Within r2SCAN, alpha-cristobalite SiO2 (space group P41212) (+1.2% uniaxial strain along [100]) is found to have a V/N of 15 Å³ per atom. As measured, unstrained SiO2 (P41212) has a volume of 14.11 Å³/atom (10 K, diffraction).

Within PET-OMat-S (machine-learned potential), Si2CGe (space group I-42d) (+0.75% biaxial strain in the (100) plane) is found to have a V/N of 15 Å³ per atom.

Within MACE-MPA-0 (machine-learned potential), ZrHf3O8 (space group P-4m2) (at 12 GPa) is found to have a V/N of 14 Å³ per atom.

Na4PtPd (space group R-3m) was studied in PBEsol, where its V/N equals 26 Å³ per atom.

WMo6 (space group R-3) was studied in EAM (force field), where its V/N equals 16 Å³ per atom.

Within PET-MAD-S 1.6 (machine-learned potential), h-ScN (space group P63/mmc) is found to have a V/N of 13 Å³ per atom. When ScN (Fm-3m) is measured, the volume is 11.39 Å³/atom (diffraction).

Within PBE+D3(BJ), TiSn3S5Se3 (space group P3m1) (+2.4% uniaxial strain along [1-100]) is found to have a V/N of 23 Å³ per atom.

PbRuPAs (space group P3m1) was studied in PBEsol, where its V/N equals 23 Å³ per atom.

HfZrN2 (space group P4/mmm) (+1.6% biaxial strain in the (001) plane) was studied in PBEsol, where its V/N equals 12 Å³ per atom.

moschelite (HgI) (at 1 GPa) was studied in rev-vdW-DF2, where its V/N equals 34 Å³ per atom. In the lab, HgI (I4/mmm) at ambient pressure shows a volume of 34.92 Å³/atom (150 K, diffraction).

TiTaN2 (space group R-3m) was studied in PBEsol, where its V/N equals 10 Å³ per atom.

Within PBE+D3, BiSb3Se4Te2 (space group Pm) (-1.5% biaxial strain in the (001) plane) is found to have a V/N of 30 Å³ per atom.